We ran r2SCANh on Bi15InO24 (space group P1) and found that its computed band gap is 3.38 eV.
In the lab, Ba2ScSbO6 (Fm-3m) shows a band gap of 4.2 eV (powder, diffuse reflectance). We ran HSE on Ba2ScSbO6 (space group Fm-3m) and found that its computed band gap is 5.44 eV.
As measured, Cu2ZnSiTe4 (stannite, I-42m) has a band gap of 1.47 eV (300 K, direct). When kesterite-type Cu2ZnSiTe4 is calculated with r2SCAN+rVV10, the computed band gap is 0.72 eV.
When YZr2Ru3 (space group P4/mmm) is calculated with r²SCAN, the computed band gap is 0.00 eV.